DFT results

| Crystal | Space group | System | Functional | Average volume per atom [A^3/atom] | expt. |
|---|---|---|---|---|---|
| BaCaGa4O8 | No. 44 | pressure: 10 GPa | PET-OMAD-S (machine-learned potential) | 12.6 | BaCaGa4O8 (Imm2) at ambient pressure: volume 14.01 Å³/atom (293 K, diffraction) |
| Ba6Se3TeS2 | No. 12 | - | HSE06 | 36.5 | - |
| HfZr2 | P6/mmm | -0.5% biaxial strain in the (0001) plane | HSE03 | 22.5 | - |
| ZrIr2Ga | P4/mmm | - | MACE-MPA-0 (machine-learned potential) | 15.9 | - |
| MgZr2Sn | No. 123 | - | PBEsol | 21.1 | - |
| Hg5Se3Te2 | C2/m | - | PET-OMAD-S (machine-learned potential) | 24.5 | - |
| AlGa3Sb3As | No. 6 | - | HSE06 | 27.4 | - |
| Sn5GeSi4C2 | No. 8 | under biaxial strain of -1% in the (001) plane | HSEsol | 20.8 | - |
| La2YFeRu2Si6 | No. 5 | - | PBEsol | 17.9 | - |
| GaO | Immm | - | PBEsol | 13.4 | - |
| Ni2AuGa | P4/mmm | -1.2% biaxial strain in the (001) plane | HSE06 | 12.8 | - |
| Ca4AsSe2Cl | No. 139 | - | PBEsol | 25.3 | - |
| FePd3 | No. 166 | - | r2SCAN | 14.4 | - |
| LiYAuIn | No. 216 | - | r2SCAN | 19.8 | - |
| Cd3ZnSTe3 | No. 160 | under biaxial strain of +1.5% in the (11-20) plane | r2SCAN | 31.5 | - |
| InBi | No. 129 | - | r²SCAN-L | 31.7 | volume 29.88 Å³/atom (diffraction) |
| RbCO3 | No. 167 | - | HISS | 20.4 | RbCO3 (P21/c): volume 15.37 Å³/atom (diffraction) |
| Be2Si2P3As | No. 5 | - | r2SCAN | 17.2 | - |
| Ag2BiAsO6 | No. 5 | uniaxial strain ε = -1.2% along [100] | r²SCAN+SOC | 13.7 | - |
| Ti2MoPd | P4/mmm | - | revTPSS | 15.4 | - |
| TiSTe | No. 187 | pressure: 3 GPa | LDA | 19.6 | - |
| FrCsAt2 | No. 123 | - | r²SCAN+D3(BJ)-ATM | 52.5 | - |
| BaPdO3 | No. 194 | - | LAK | 15.3 | - |
| Mg6La4CuAg | No. 42 | - | r²SCAN+SOC | 26.6 | - |